Simulation summary

We ran r2SCAN+U on tetragonal sodium cobalt oxide (I-42d) and found that its enthalpy of formation is -1.4 eV/atom.

We ran r²SCAN on monoclinic BaTe2O5 (P2/c) and found that its enthalpy of formation is -1.7 eV/atom.

We ran r2SCAN+rVV10 on orthorhombic CsGeIBr2 (Amm2) and found that its enthalpy of formation is -1.1 eV/atom.

When rhombohedral LiSn2P2 (R-3m) is calculated with r2SCAN+rVV10, the enthalpy of formation is -0.2 eV/atom.

When rhombohedral strontium zirconate (R-3c) is calculated with r²SCAN, the enthalpy of formation is -3.6 eV/atom. Experiment gives SrZrO3 (orthorhombic perovskite, Pnma) a formation enthalpy of -3.664 eV/atom (powder, 298.15 K, emf third-law analysis combined with binary oxide data).

When LiCuSe (P4/nmm) is calculated with r²SCAN, the enthalpy of formation is -0.7 eV/atom.

When rhombohedral sodium metavanadate (R3c) is calculated with r2SCAN+rVV10, the enthalpy of formation is -2.5 eV/atom. Measurements on NaVO3 (C2/c) find a formation enthalpy of -1147.7 kJ/mol (298 K).

We ran r²SCAN on triclinic Si8BAs (P1) and found that its enthalpy of formation is 0.0 eV/atom.

We ran GGA-PBEsol on Na3Pt4B2 (Amm2) and found that its enthalpy of formation is -0.3 eV/atom.

We ran LDA on cubic Sc2Ru6C (Fm-3m) and found that its enthalpy of formation is -0.2 eV/atom.

When BaSrTi2O6 (Fm-3m) is calculated with r²SCAN, the enthalpy of formation is -3.4 eV/atom.

When wurtzite GaSb (P63mc) is calculated with HSE06+D3, the enthalpy of formation is -0.2 eV/atom. In experiments on GaSb (F-43m), the formation enthalpy is -41.9 kJ/mol.